Computed values

r2SCAN, static, by perturbation theory predicts that Ge2(OH)3F (P31m) has a static Kurtz–Perry effective NLO coefficient d<sub>KP</sub> of 3.65 pm/V and a largest static nonlinear optical coefficient d for parallel polarisations of 5.28 pm/V. anisotropic Eliashberg theory in PBEsol predicts that SrGa<sub>7</sub> (P4/mmm) has an anisotropic Eliashberg T<sub>c</sub> of 0.5 K. Experimentally, As2 Nd1 Ni2 (P4/nmm) has a volume of 16.15 Å³/atom (diffraction). DFT (r2SCAN) gives As2 Nd1 Ni2 (I4/mmm, No. 139) a cell volume per atom of 16.6 Å³ per atom. DFT (r2SCAN) predicts that BaPd2Bi2 (P4/nmm) has a mass density of 9.61 g cm⁻³, an E<sub>hull</sub> (compound itself excluded from the hull) of -49 meV/atom, a cohesive energy of the solid of 3.65 eV/atom and a total DOS at the Fermi energy of 0.54 per eV per atom. DFT (r2SCAN) predicts that TcOs3 (P63/mmc) has a cell volume per atom of 14.0 Å³ per atom. DFT (r2SCAN) predicts that La<sub>2</sub>Ni<sub>2</sub>I (P2<sub>1</sub>/m) has a lowest principal value of ρ<sub>e</sub>-ph at room temperature from the r2SCAN functional of 98.81 uOhm cm, a resistivity anisotropy ρ<sub>max</sub>/ρ<sub>min</sub> (r2SCAN) of 6.72, a phonon contribution to the resistivity at 77 K (Ziman formula, r2SCAN meta-GGA) of 29.95 uOhm cm, a phonon-limited (1/ρ)(dρ/dT) at room temperature from r2SCAN of 0.348 % per K, a r2SCAN Drude scattering time τ at room temperature of 9.7 fs and an intraband plasma energy at the r2SCAN level of 1.84 eV. r2SCAN+rVV10 gives Tl<sub>2</sub>ZnSe<sub>2</sub> (P-4m2) a magnetic moment per atom of 0.00 μB per atom. DFT (r2SCAN) predicts that D022 NbAl3 (I4/mmm) has a magnetic moment per atom of 0.00 μB per atom. DFT (r2SCAN) predicts that Bi<sub>3</sub>(TeO<sub>6</sub>)(BO<sub>3</sub>) (P6<sub>3</sub>) has a mass density of 7.67 g cm⁻³, an E<sub>hull</sub> (compound itself excluded from the hull) of -25 meV/atom and a cohesive energy of the solid of 4.47 eV/atom. r2SCAN+D4 gives GaAlTe<sub>2</sub> (R3m) a mass density of 4.71 g cm⁻³ and an E<sub>hull</sub> (compound itself excluded from the hull) of 2 meV/atom. linear response in PBEsol gives LuSi (Cmcm) an electron-phonon coupling constant λ of 0.26. DFT (r2SCAN) predicts that PbHg<sub>2</sub>F<sub>6</sub> (P-3m1) has a mass density of 8.77 g cm⁻³, an E<sub>hull</sub> (compound itself excluded from the hull) of 8 meV/atom and a cohesive energy of the solid of 2.93 eV/atom. DFT (r2SCAN) gives rock-salt zirconium(II) oxide (Fm-3m) a magnetic moment per atom of 0.00 μB per atom. r2SCAN+rVV10 gives NaFeSe<sub>2</sub> (C2/c) an electron density-of-states effective mass of 5.14 m₀, a smallest principal value of the conduction-band effective mass tensor of 3.08 m₀, a maximum directional electron effective mass of 8.02 m₀, a vertical energy gap from the conduction band edge to the next band up of 0.08 eV, a hole DOS mass of 5.27 m₀ and a smallest principal effective mass of holes of 0.80 m₀. r2SCAN, from the optical spectrum gives SrPtP (P-6m2) (wavelength: 633, thickness: 10) a Drude plasma energy ħω_p of 5.11 eV. r2SCAN+rVV10 gives Sr<sub>6</sub>Pb<sub>2</sub>SnSe<sub>9</sub> (Cm) a cell volume per atom of 29.8 Å³ per atom. Measurements on Tl3TaS4 (I-43m) find a band gap of 2.6 eV. hybrid DFT (HSE06) predicts that Tl3TaS4 (I-43m) has a theoretical band gap of 3.23 eV. DFT (r2SCAN) predicts that SrBePF (P4/nmm) has a magnetic moment per atom of 0.00 μB per atom. r2SCAN+rVV10 predicts that NaNbS<sub>3</sub> (R3c) has a magnetic moment per atom of 0.00 μB per atom. DFT (PBEsol) predicts that Hf<sub>4</sub>TeSe (P-6m2) has an electrical resistivity at 300 K of 53.3 uOhm cm. PBEsol with the coupling to phonons gives Mg<sub>2</sub>CoH<sub>6</sub> (Fm-3m) a linear specific heat coefficient of 8.00 mJ/(mol K²). phonons alone in r2SCAN, at 300 K predicts that KPtP (P213) has a mean free path of conduction electrons at room temperature with the r2SCAN meta-GGA of 10.7 nm. DFT (r2SCAN) gives Li<sub>2</sub>CuTaSe<sub>4</sub> (P-42m) a theoretical smallest direct band-gap energy E<sub>g</sub>,dir of 2.46 eV. r2SCAN+rVV10 predicts that Na4MgBi2 (R3m) has an isochoric thermal pressure coefficient γ<sub>V</sub> at room temperature from r²SCAN of 2.48 MPa/K and an adiabatic compression heating coefficient at room temperature calculated with r²SCAN including dispersion of 21.1 K/GPa. r2SCAN+rVV10 gives monoclinic caesium tin chloride a formation enthalpy of -1.72 eV/atom. r2SCAN+rVV10 predicts that KCu<sub>4</sub>As<sub>2</sub> (R-3m) has a current spin polarization (I<sub>maj</sub> − I<sub>min</sub>)/(I<sub>maj</sub> + I<sub>min</sub>) of 0.0 %, a root-mean-square Fermi speed ⟨v_F²⟩^(1/2) of 6.33 10⁵ m/s, a minimum plasma frequency over all directions of 0.42 eV, a resistivity–MFP product of 20.7 10⁻¹⁶ Ω m², a ρλ figure of merit along the optimum axis of 13.9 10⁻¹⁶ Ω m² and a max. eigenvalue of the ω<sub>p</sub> tensor of 4.96 eV. phonons alone in r2SCAN, at 300 K predicts that NaMgHg<sub>2</sub> (Fm-3m) has a mean free path of conduction electrons at room temperature with the r2SCAN meta-GGA of 7.7 nm. r2SCAN+U gives LuCrF6 (R-3) a cell volume per atom of 10.4 Å³ per atom. r2SCAN+rVV10 gives AgMo<sub>3</sub>Se<sub>3</sub> (Imma) a mass density of 7.45 g cm⁻³, a cohesive energy of the solid of 4.59 eV/atom and a total DOS at the Fermi energy of 0.119 per eV per atom. When BAs (cubic, F-43m) is measured, the band gap is 1.81 eV. DFT (r2SCAN) gives wurtzite boron monoarsenide a theoretical band gap of 1.33 eV. r2SCAN+rVV10 predicts that LiGaBr4 (I-4) has a magnetic moment per atom of 0.00 μB per atom. r2SCAN+rVV10 gives K<sub>2</sub>Se<sub>2</sub> (dipotassium diselenide) (Cmce) a formation enthalpy of -1.08 eV/atom.